Calculated properties

InGaAl₂O₆ (Cm) by GGA-PBE (remark: doubtful) -> harmonic average of the effective mass of holes over crystal directions 3.751 mₑ
Au₄Ag (R3̄m), (101̄1) surface plane, 5.0 Å thick by GGA-PBE -> avg. NN distance r_NN 2.791 Å, extent of the slab's atomic coordinates along the surface normal 3.998 Å, smallest interatomic separation 2.782 Å
HfTi₃N₂ (Amm2) by PET-MAD-S 1.6 (machine-learned potential) -> formation energy per atom -1.44 eV/atom
ZrTiN₂ (P2/m), O incorporated on the N sublattice (O_{N}) (next to 2 Ti and 4 Zr), 1 out of 16 by r²SCAN (remark: doubtful: it includes the strain energy of another functional's geometry) -> substitution energy -1.63 eV
Y₂VPO₈ (I4̄m2) by GGA-PBEsol -> average electronic part of the relative permittivity 3.845, long-wavelength index of refraction (isotropic average) 1.961, double refraction (n_e − n_o) 0.179
WMoS₂Te₂ (Cm) by PET-OMAD-S+D3(BJ) (machine-learned potential) -> bulk modulus B 66 GPa
KLiAgI₃ (Pmm2), neutral antisite K on the Ag sublattice (K_{Ag}), 24-atom supercell, elemental reference states by GGA-PBE (remark: doubtful: it includes the strain energy of another functional's geometry) -> energy of formation -1.68 eV
Sc₂AlN₃ (Immm), neutral N-site vacancy (V_{N}) (site 2 of 2), 30-atom supercell, elemental reference states by LDA (remark: doubtful: it includes the strain energy of another functional's geometry) -> energy of formation 3.91 eV
AlInGa2P3As (Pm), neutral As vacancy, 32-atom cell by HSE06 -> theoretical ε(lowest unoccupied) − ε(highest occupied) 0.000 eV
HfO₂ (P4₂/nmc), (100) surface plane, 5.4 Å thick by GGA-PBEsol -> theoretical band-gap energy 2.64 eV [expt.: bulk HfO2 (monoclinic, P21/c): band gap 5.7 eV]
ScIn₃AlN₅ (R3m), O incorporated on the N sublattice (O_{N}) (site 5 of 5), 1 out of 15 by r2SCAN+rVV10 -> theoretical largest energy gap near the Fermi level 0.472 eV, theoretical ε(lowest unoccupied) − ε(highest occupied) 0.000 eV
wurtzite BP, (112̄0) surface plane, 11.2 Å thick by GGA-PBE -> E_vac − E_VBM 5.44 eV
Pt2GeSi (Pmn21), (100) surface, 7.3 Å film by GGA-PBEsol -> work function 4.70 eV
TaSiC2 (R3m), (11-20) surface, 8.0 Å film by GGA-PBE -> work function 3.87 eV
Cd₂Zn₃S₃Se₂ (R3m), (112̄0) surface plane, 3.9 Å thick by LDA -> electron affinity χ 3.81 eV
SnGe₂O₆ (C2/c) by r²SCAN -> cell parameter a 9.998 Å, b 9.057 Å, lattice parameter c 5.605 Å, D_calc 4.997 g/cm^3, avg. NN distance r_NN 1.769 Å, β angle of the conventional unit cell 109.5 degrees
Al₂PSb (P4̄m2), Zn incorporated on the Al sublattice (Zn_{Al}), 1 out of 16 by GGA-PBEsol -> theoretical largest energy gap near the Fermi level 0.281 eV, theoretical ε(lowest unoccupied) − ε(highest occupied) 0.000 eV
MgZnSe₂ (P4/mmm) by GGA-PBE -> cell parameter a 3.845 Å, lattice parameter c 5.454 Å
Al₃InSb₄ (P4̄3m), Ge incorporated on the Sb sublattice (Ge_{Sb}), x_Ge = 25% by r²SCAN -> cell parameter a 6.163 Å, mean distance between the dopant and its 4 nearest neighbours 2.539 Å, change in average atomic volume -5.146 %
BaZn2As2, (101) film, about 8 Å thick (on the ordered crystal's own axes) by r2SCAN+D4 -> E_vac − E_VBM 4.66 eV
Li₃Cd (Fm3̄m), (110) surface plane, 9.3 Å thick by LDA -> DOS within ~0.2 eV of E_F 0.559 states/eV per atom
WS₂ (P6₃/mmc), 2D slab, 1 monolayer by HSE06@PBE -> electron affinity χ 3.40 eV [expt.: WS2 (R3m): electron affinity 3.62 eV (film, 1 layer, inverse photoemission with UPS)]
GeSi₃ (P3m1), neutral Si-site vacancy (V_{Si}) (next to 3 Ge and 1 Si), simulation box of 36 atoms by HSE06 -> total spin magnetic moment of the cell 0.000 μB, largest on-site spin moment 0.000 μB
TiSiO₄ (P2), neutral O-site vacancy (V_{O}) (site 6 of 6), simulation box of 36 atoms by GGA-PBE -> average outward displacement of the defect's nearest neighbors -0.262 Å, max. displacement of host atoms 0.459 Å
RbO₃Cl (R3m), neutral Cl-site vacancy (V_{Cl}), simulation box of 35 atoms by r²SCAN -> total spin magnetic moment of the cell 1 μB, largest on-site spin moment 0.308 μB
CoNiGeSi (Pmm2), (110) surface plane, 8.9 Å thick by r²SCAN -> avg. NN distance r_NN 2.321 Å, extent of the slab's atomic coordinates along the surface normal 6.857 Å, smallest interatomic separation 2.223 Å
NbWS₃Te (P3m1), Ga incorporated on the Nb sublattice (Ga_{Nb}), 1 out of 4 by rev-vdW-DF2 -> DOS within ~0.4 eV of E_F 0.273 states/eV per atom
In₂AlP₂As (Cm), (010) surface plane, 6.2 Å thick by GGA-PBEsol -> surface formation energy 0.76 J/m2
CoCu (P-3m1) by GGA-PBEsol -> total magnetic moment per atom 0.80 μ_B/atom
HfTiB4 (Immm) by r²SCAN (remark: doubtful: it includes the strain energy of another functional's geometry) -> formation energy per atom -1.07 eV/atom
ZrB₁₂ (Fm3̄m), (001) surface plane, 11.1 Å thick by GGA-PBEsol -> surface formation energy 3.98 J/m2
GaAl2P3 (Imm2), (010) surface, 17.4 Å film by GGA-PBEsol -> E_vac − E_VBM 5.53 eV